DFT results

With HSE06, we obtain for CsNd2Ag3Te5 (Cmcm) (remark: 4f levels left out) a calculated band gap of 1.5 eV.

With HSE06, we obtain for F2HP (P2_12_12_1) a calculated band gap of 4.3 eV.

With HSE06, we obtain for Br8CaPbSr2 (P2/m) a calculated band gap of 4.6 eV.

Calculations on CuPS5Ta (P-1) with HSE06 yield a calculated band gap of 1.1 eV.

With r2SCAN, we obtain for Mg3MnSe4 (P2/c) a calculated band gap of 2.0 eV.

With HSE06, we obtain for In2KTe4Tl (I422) a calculated band gap of 1.9 eV.

With r2SCAN, we obtain for IrRuSc2 (Fm-3m) a calculated band gap of 0.0 eV.

Calculations on AgLiO2 (P4_2/mmc) with r2SCAN yield a calculated band gap of 0.8 eV.

With HSE06, we obtain for Cl8Fe2Hg (C2/m) a calculated band gap of 3.2 eV.

With r2SCAN, we obtain for Ruddlesden–Popper Cd2F7K3 a calculated band gap of 4.3 eV.

Calculations on ZnGeP2 (P-4m2) with GW (G0W0 from r2SCAN) yield a calculated band gap of 1.0 eV. Experimentally, ZnGeP2 (I-42d) has a band gap of 2.0 eV (single crystal, absorption edge and electroreflectance).

Calculations on Al2LaPdPt (P4/nmm) with r2SCAN yield a calculated band gap of 0.0 eV.

With HSE06, we obtain for F6HgTl (P-1) a calculated band gap of 2.0 eV.

With HSE06, we obtain for K2RhS2 (Immm) a calculated band gap of 1.4 eV.

With HSE06, we obtain for La2O5PtRa (P4/mbm) a calculated band gap of 3.7 eV.

Calculations on Na2Rh2S6U (C2/m) with HSE06 yield a calculated band gap of 1.8 eV.

With HSE06, we obtain for Nb2CoIrGe2 (Pm) a calculated band gap of 1.4 eV.

Calculations on La2Sc2O5 (Imma) with HSE06 yield a calculated band gap of 0.0 eV.

Calculations on F8MnPd2 (C2/c) with HSE06 yield a calculated band gap of 2.1 eV.

With HSE06, we obtain for C22H32Cl2Cu2N6O10 (P-1) a calculated band gap of 3.2 eV.

Calculations on RbRuOsO6 (Imma) with HSE06 yield a calculated band gap of 0.3 eV.

With r2SCAN, we obtain for Ca6Ni2Sr (Immm) a calculated band gap of 0.0 eV.

Calculations on ZrCo2Zn (P4/mmm) with r2SCAN yield a calculated band gap of 0.0 eV.

With r2SCAN, we obtain for MoRu2 (C2/m) a calculated band gap of 0.0 eV.